At the r2SCAN+D3(BJ) level, ordered Sn0.5Si0.5O2 in #65 (applied [100]–[001] shear of +5.4%) shows a computed smallest direct gap of 2.561 eV. According to PET-OMAD-S (machine-learned potential), Pb5SnS4Se2 in #12 (uniaxially strained by +3% along [010]) has a volume of 26.4 Å³ per atom. According to r2SCAN meta-GGA, CsCl-type LiAg in #221 has a bulk modulus of 46 GPa. At the rigid-ion Morse (force field) level, ordered Ge0.75Si0.25O2 in #10 (+2% biaxial strain parallel to (100), zero out-of-plane strain) shows an energy relative to the unstrained cell of 15.33 meV/atom and a mean in-plane stress, positive in tension of 12.86 GPa. According to PET-OMat-S (machine-learned potential), Si in C2/m (+1.6% biaxial strain in the (001) plane) has a lowest optical phonon at the zone centre (negative if imaginary) of 109.6 cm⁻¹. According to GFN1-xTB (tight binding), ordered Ge0.8Sn0.2 in #12 has a volume of 25.7 Å³ per atom. According to DFT (PBE), Rh in Fm-3m has an elastic constant C44 of 187.0 GPa. Experimentally, it has a C44 of 184.1 GPa (single crystal, 300 K). According to PET-OMAD-S (machine-learned potential), MgCd2SSe2 in #44 ((001) plane strained biaxially by -1.2%) (remark: without LO-TO splitting) has a top optical phonon of 332 cm⁻¹.